Computed values

CuMnO2 (P42/mmc) by r²SCAN+U -> average volume per atom 12.0 A^3/atom [measured: CuMnO2 (C2/m): volume 11.38 Å³/atom (diffraction)]
trigonal ordered Ti₃Co₄Ge₁.₅Si₁.₅ (#156) by DFT (r2SCAN) -> formation energy from the elements -0.60 eV/atom
triclinic B₂CsF₇ (#1) by DFT (PBE) -> average volume per atom 23.9 A^3/atom
triclinic MoO₄Ta (#2) by r²SCANh -> formation energy from the elements -2.60 eV/atom
hexagonal HgKP (#194) by DFT (PBE) -> calculated density 5.18 g/cc, energy relative to competing phases 59 meV per atom, crystal binding energy relative to isolated atoms 1.82 eV/atom, DOS(EF) 0.03 per eV per atom
Rb2VMoF6 (Fm-3m) by DFT (PBE) -> net spin moment 0.10 μ_B/atom
olivine-type Al₂BeO₄ by hybrid DFT (HSE06) -> average volume per atom 8.1 A^3/atom [measured: volume 8.16 Å³/atom (diffraction)]
monoclinic Br₄CuU (#12) by r²SCAN+rVV10 -> average volume per atom 30.6 A^3/atom
tetragonal AsBaMg (#139) by DFT (r2SCAN) -> average volume per atom 28.3 A^3/atom
orthorhombic CsSe₆U₂ (#71) by DFT (PBE) -> average volume per atom 29.6 A^3/atom
orthorhombic Cl₂Hg₃S₂ (#22) by DFT (r2SCAN) -> ion-clamped dielectric constant (r²SCAN) 4.42
tetragonal Rh₈Te₅Zn₅ (#87) by DFT (r2SCAN) -> calculated density 9.83 g/cc, energy relative to competing phases 256 meV per atom, crystal binding energy relative to isolated atoms 3.64 eV/atom, DOS(EF) 0.45 per eV per atom
orthorhombic As₂K₂Pt (#63) by r²SCAN+rVV10 -> calculated density 5.15 g/cc, energy relative to competing phases 8 meV per atom, crystal binding energy relative to isolated atoms 3.41 eV/atom
NaZr2TiF11 (C2/m) by DFT (r2SCAN) -> average volume per atom 14.7 A^3/atom
tetragonal CuMn₂Ni₂ (#107) by DFT (r2SCAN) -> calculated density 7.95 g/cc, crystal binding energy relative to isolated atoms 4.11 eV/atom, DOS(EF) 0.256 per eV per atom
monoclinic Bi₂CuO₄ (#15) by r²SCAN+rVV10 -> calculated density 8.59 g/cc, energy relative to competing phases 44 meV per atom, crystal binding energy relative to isolated atoms 4.12 eV/atom [measured: Bi2CuO4 (kusachiite, P4/ncc): density 8.64 g/cm³ (X-ray density)]